| Crystal | Space group | Case | Functional | Result | measured |
|---|---|---|---|---|---|
| WP | P-6m2 | - | PBE | V/N 14.7 Å3/atom | WP (Pnma): volume = 14.39 Å³/atom (diffraction) |
| In2SeS | - | sheet | PBEsol | average distance from each atom to its closest neighbor 2.550 Å; thickness between the outermost atoms 5.428 Å; a-axis lattice constant 3.921 Å; cell parameter along the b axis 6.782 Å; mean In-site bond distance (CN = 4) 2.628 Å | - |
| RhPbAs₂ | R3m, no. 160 | at 4 GPa | r2SCAN | electronic density of states near the Fermi level (within about 0.2 eV) 0.531 states/eV per atom; average Fermi velocity 6.217 10⁵ m/s | - |
| Ni₂Co₂FeAl₃ | I4mm, no. 107 | under uniaxial strain of +1.6% in the [100] direction, other dimensions fixed | PBE | magnetic moment per atom 0.65 μB/atom | - |
| LiS | P-62m | - | PBE+D3 | V/N 16.2 Å3/atom | - |
| In₂Sc₂YN₅ | I4mm, no. 107 | - | PET-MAD-S 1.6 (machine-learned potential) | V/N 12.6 Å3/atom | - |
| LaN₃O₆ | R3m, no. 160 | (0001) biaxial strain, ε = -3.6% | PBEsol | a-axis lattice constant 9.945 Å; c lattice constant 4.405 Å; crystallographic density Dx 3.656 g/cm^3; average distance from each atom to its closest neighbor 1.379 Å; minimum first-shell coordination distance d_min of O 1.255 Å; largest O–ligand distance in the first coordination shell 1.257 Å | - |
| WNbO₅ | Amm2, no. 38 | - | CHGNet 0.3.0 (machine-learned potential) | V/N 14.3 Å3/atom | - |